When Pb2ZrSnO6 (lead zirconium tin oxide) (Fm-3m, #225) is calculated with PBEsol (remark: doubtful), the reciprocal of the direction-averaged inverse hole effective mass is 0.768 m_0.

When AgBr (silver bromide) (Fm-3m, #225) is calculated with LDA, the mean atomic volume is 21.8 A^3/atom. In the lab, it shows a volume of 24.07 Å³/atom (diffraction).

When Ta4WN5 (P-6m2) (+2% uniaxial strain along [0001]) is calculated with PBEsol, the mean atomic volume is 10.6 A^3/atom.

When Ge2SnN4 (Cc, #9) is calculated with PBEsol, the GH is 68.63 GPa, the Hill Young's modulus EH is 176.5 GPa, the Voigt-Reuss-Hill Poisson ratio ν_VRH is 0.286, the Vickers hardness (empirical model) is 10.36 GPa and the polycrystalline longitudinal sound velocity is 6.125 km s⁻¹.

We ran PET-OMat-S+D3(BJ) (machine-learned potential) on AlScCl6 (aluminum scandium chloride) (R3, #146) and found that its min. optical phonon freq. at Γ (imag. as negative) is 94.26 cm-1.

We ran PBE on Tl2Al2SO3 (R-3m, #166) and found that its conduction-band effective mass is 0.47 m_0.

We ran PBE on AlN (aluminum nitride) (F-43m, #216) (at 3 GPa) and found that its mean clamped-ion dielectric constant is 4.588, its long-wavelength refractive index n∞ averaged over polarisation directions is 2.142 and its ne − no is 0.000. Experiment gives AlN (P63mc) at ambient pressure a refractive index of 2.15 (at 413.3 nm). Experiment gives AlN (zinc blende, F-43m) at ambient pressure an electronic permittivity of 4.2.

When InAu3Se2 (indium gold selenide) (Pmmm, #47) is calculated with PET-OMAD-S (machine-learned potential) (remark: doubtful: it relaxed to a cell whose proportions differ from the given one's by over 8%), the heat of formation is 0.33 eV per atom.

When CdPb3Te4 (Pm-3m) (+1.6% biaxial strain in the (001) plane) is calculated with r²SCAN (remark: doubtful: the k-mesh, or the interpolation on it, may be too coarse), the average DOS within approximately ±0.2 eV of the Fermi level is 0.064 states/eV per atom.

We ran vdW-DF-cx on HfZrN (Cmmm) (+1% uniaxial strain along [010]) and found that its average DOS within approximately ±0.2 eV of the Fermi level is 0.472 states/eV per atom, its E_strained − E_unstrained is 1.393 meV atom⁻¹ and its axial stress under uniaxial loading (tensile positive) is 2.937 GPa.

When Mn6PtNi5 intermetallic (P2/m, #10) is calculated with PET-OMat-S (machine-learned potential), the bulk elastic modulus is 173 GPa.

When MnCrP2 (P-3m1) is calculated with r²SCAN (remark: doubtful), the magnetic moment is 0.22 μB/atom.

When B4N3As (P-6m2) is calculated with GFN1-xTB (tight binding) (remark: doubtful: it relaxed to a cell whose proportions differ from the given one's by over 8%; without LO-TO splitting), the highest Γ-point phonon frequency is 1773 cm-1.

When kesterite-type MgCu2SnS4 is calculated with PBEsol, the reciprocal of the direction-averaged inverse hole effective mass is 0.256 m_0.

We ran PBE+D3(BJ) on Janus SnSSe (P3m1, #156) (+1% biaxial strain in the (0001) plane) and found that its lattice parameter along the a axis is 3.792 Å, its unit-cell edge length c is 5.844 Å, its density ρ is 5.242 g cm⁻³, its mean distance to the closest neighbouring atom is 2.654 Å, its shortest Sn–X distance (X in the first shell) is 2.627 Å and its largest Sn–ligand distance in the first coordination shell is 2.709 Å.

When Pb2GeSiO8 (Pmmm) is calculated with PBEsol, the heat of formation is -1.34 eV per atom.

We ran PBE0@PBE on InB3N4 (Imm2, #44) (at 3 GPa) and found that its calculated E_gap is 2.82 eV.

When HfNiGe2 (hafnium nickel germanide) (Pmc2_1, #26) is calculated with PBE (remark: without LO-TO splitting), the highest Γ-point phonon frequency is 239 cm-1.

When SrPbRu2O6 (strontium lead ruthenium oxide) (Pmma, #51) (Pmma order with 67% unlike pairs) is calculated with LDA, the calculated E_gap is 0.00 eV.

We ran mBJ on AlTaO4 (aluminum tantalate) (P2_1, #4) (remark: doubtful) and found that its reciprocal of the direction-averaged inverse hole effective mass is 2.683 m_0.

We ran HSE06 on AuCuO (gold copper oxide) (Cmme, #67) (at 3 GPa) and found that its calculated direct band gap is 1.274 eV.

When La3Os4Fe4B6 (lanthanum osmium iron boride) (Fmm2, #42) is calculated with PBEsol, the density ρ is 11.07 g cm⁻³, the mean distance to the closest neighbouring atom is 2.231 Å, the lattice parameter along the a axis is 5.304 Å, the b lattice parameter is 9.822 Å, the unit-cell edge length c is 16.88 Å and the mean distance d_avg of the 4 nearest atoms from the Os site is 2.203 Å.

We ran PET-OMat-S (machine-learned potential) on NaKH2S2 (Pccm) (remark: doubtful: it relaxed to a cell whose proportions differ from the given one's by over 8%) and found that its min. optical phonon freq. at Γ (imag. as negative) is 73.37 cm-1.

We ran optB86b-vdW on Sr2ScReO6 (strontium scandium rhenium oxide) (Fm-3m, #225) (+2.25% biaxial strain in the (001) plane, other dimensions held) and found that its average DOS within approximately ±0.2 eV of the Fermi level is 0.448 states/eV per atom.